Simulation summary

Sc4RhInGa2 (R-3m) was studied in PBEsol, where its cell volume per atom equals 18.6 Å3/atom.
Within SCAN+rVV10, SrTeV₂O₈ (C2/m) (remark: doubtful: the cell may not be fully relaxed) is found to have a cell volume per atom of 15.2 Å3/atom. Experiment gives SrTeV2O8 (P-1) a volume of 14.86 Å³/atom (293 K, diffraction).
Pt₅PdGe₂Si (Amm2) was studied in r2SCAN, where its cell volume per atom equals 15.1 Å3/atom.
Within r2SCAN, Pd₂P (Cmc2₁) is found to have a cell volume per atom of 14.7 Å3/atom.
Within HSE06, FeCo₂PdB₄ (P1̄) is found to have a cell volume per atom of 8.1 Å3/atom.
NiAu₂Ga₂ (P3m1) was studied in PBEsol, where its cell volume per atom equals 16.3 Å3/atom.
Ru₃Co₂RhAl₆ (Cmmm) was studied in AM05, where its cell volume per atom equals 12.6 Å3/atom.
Within SevenNet-0 (machine-learned potential), LaScO₄ (Cm) is found to have a cell volume per atom of 13.2 Å3/atom.
Within PET-OMAD-S (machine-learned potential), Ru5Pt (P-6m2) is found to have a cell volume per atom of 13.6 Å3/atom.
Al2Mo5 (R-3m) was studied in HSEsol, where its cell volume per atom equals 15.1 Å3/atom.
Ba₈Ir₄Al₃Ga (R3m) was studied in HSE12s, where its cell volume per atom equals 37.2 Å3/atom.
Within HSE06, BaBiSbB₂O₇ (R3) is found to have a cell volume per atom of 14.2 Å3/atom.
Pu₂Zn₃Ga (R3̄m) was studied in r2SCAN, where its cell volume per atom equals 19.0 Å3/atom.
Ca4Nb4SnGe3 (Amm2) was studied in r2SCAN, where its cell volume per atom equals 22.7 Å3/atom.
Within PBEsol, Cs₃RbPd₂H₄ (Amm2) is found to have a cell volume per atom of 24.9 Å3/atom.
Within HSE06, LaCoRhPt₃ (Imma) (remark: not the ground state) is found to have a cell volume per atom of 18.0 Å3/atom.
RhPd₈ (I4/mmm) was studied in PET-OMat-S (machine-learned potential), where its cell volume per atom equals 15.2 Å3/atom.
Within r2SCAN, Ti₃Ir₂NiSi₃ (P6̄2m) is found to have a cell volume per atom of 13.8 Å3/atom.
BaCuSi (P6̄m2) was studied in r2SCAN, where its cell volume per atom equals 25.1 Å3/atom.
GeSbSe3 (R-3) was studied in r2SCAN+D3(BJ), where its cell volume per atom equals 26.7 Å3/atom.
IrRuPt₈Ni₂Si₈ (Pm) was studied in r2SCAN, where its cell volume per atom equals 14.3 Å3/atom.
Within r2SCAN, Au₄Si (C222₁) is found to have a cell volume per atom of 18.3 Å3/atom.
B19 TiPt was studied in r2SCAN, where its cell volume per atom equals 15.4 Å3/atom. In the lab, TiPt (Pm-3m) shows a volume of 16.26 Å³/atom (diffraction).
Within PBEsol, palladium monosilicide (P4/nmm) is found to have a cell volume per atom of 14.0 Å3/atom. Experimentally, PdSi (Pnma) has a volume of 14.51 Å³/atom (diffraction).
Pd₈Sn (I4/mmm) was studied in r2SCAN, where its cell volume per atom equals 15.4 Å3/atom.
CaBi₂O₄ (C2/m) was studied in MACE-MPA-0+D3(BJ) (machine-learned potential), where its cell volume per atom equals 17.3 Å3/atom.
Within PET-OMat-S (machine-learned potential), V₂MoSi (P4₂/mmc) is found to have a cell volume per atom of 13.6 Å3/atom.
Within PBEsol, BaPtNiAl₅ (Imm2) is found to have a cell volume per atom of 18.7 Å3/atom.
Zr₂TiCo₆P₆ (Fmmm) was studied in PBEsol (remark: doubtful: it relaxed to a cell whose proportions differ from the given one's by over 8%), where its cell volume per atom equals 12.2 Å3/atom.
LaPtPdAl₂ (P4/nmm) was studied in r2SCAN, where its cell volume per atom equals 19.6 Å3/atom.
SnGeS₂Se₂ (P1) was studied in rev-vdW-DF2, where its cell volume per atom equals 23.0 Å3/atom.
KNbO3 (R-3) was studied in MACE-MPA-0 (machine-learned potential), where its cell volume per atom equals 15.9 Å3/atom. Measurements on KNbO3 (P4mm) find a volume of 12.98 Å³/atom (diffraction).